Simulation summary

We ran DFT-PBEsol on KSr2SbO in No. 123 (remark: without LO-TO splitting) and found that its highest phonon wavenumber at q = 0 (without LO–TO splitting) is 345 1/cm.
We ran DFT-PBEsol on Mg3Hf2TiIr3Al3 in No. 44 and found that its E_form is -0.62 eV per atom.
We ran LDA (VWN) on SrZn3Ag2 in No. 191 and found that its calculated VBM–CBM gap is 0.00 eV.
We ran DFT-r2SCAN on Ti3As4 in No. 220 and found that its calculated VBM–CBM gap is 0.00 eV.
We ran r²SCAN+rVV10 on MgPbSSe in P-6m2 and found that its reciprocal of the direction-averaged inverse hole effective mass is 0.343 m₀.
When HfZrCS in R3m is calculated with SevenNet-0 (machine-learned potential), the E_form is -1.35 eV per atom.
We ran DFT-PBEsol on Nb3Ti3Ge2Si in P-62m (remark: doubtful) and found that its ab-plane electron-phonon resistivity at 300 K is 98.94 micro-ohm cm, its phonon-induced electrical resistivity in the c direction at 300 K is 146.8 micro-ohm cm, its electron-phonon interaction constant lambda is 0.388 and its mean free path of electrons at 300 K is 2.647 nm.
We ran r²SCAN0 on Mg2Cd3SSe4 in No. 160 (biaxial ε_∥ = -1.5%, (0001) plane) and found that its calculated direct band gap is 2.941 eV.
When TiCuZnGe in No. 47 is calculated with PET-OMAD-S (machine-learned potential), the E_form is -0.35 eV per atom.
We ran DFT-r2SCAN on Cu2TiSe3 in No. 12 and found that its wavenumber of the lowest-lying optical phonon at the Brillouin zone centre (negative if imaginary) is 48.70 1/cm, its orientation-averaged phonon thermal conductivity at 300 K is 2.322 W/(m·K) and its isotopically pure lattice thermal conductivity κ_pure at 300 K, averaged over x, y and z is 2.332 W/(m·K).
In experiments on CdSe (P63mc) at ambient pressure, the volume is 28.05 Å³/atom (diffraction). We ran r²SCAN+D4 on wurtzite cadmium selenide in No. 186 (2 GPa) and found that its volume is 27.7 Å³ per atom.
When Ba2GaNbO6 in No. 225 (biaxial ε_∥ = +3%, (111) plane) is calculated with DFT-HSE06, the calculated direct band gap is 4.520 eV.
We ran TM on ScAl2B6 in P6/mmm and found that its DOS within ~0.2 eV of E_F is 0.178 states/eV per atom.
We ran DFT-PBEsol on La3FeBi in No. 160 (ε_biax = +2% in the (0001) plane, all other strains zero) and found that its calculated VBM–CBM gap is 0.00 eV.
We ran HISS on ZrGeSb in P4/nmm and found that its wavenumber of the lowest-lying optical phonon at the Brillouin zone centre (negative if imaginary) is 103.2 1/cm.
We ran MS2 on InAlGa2Se6 in No. 8 and found that its calculated VBM–CBM gap is 1.05 eV.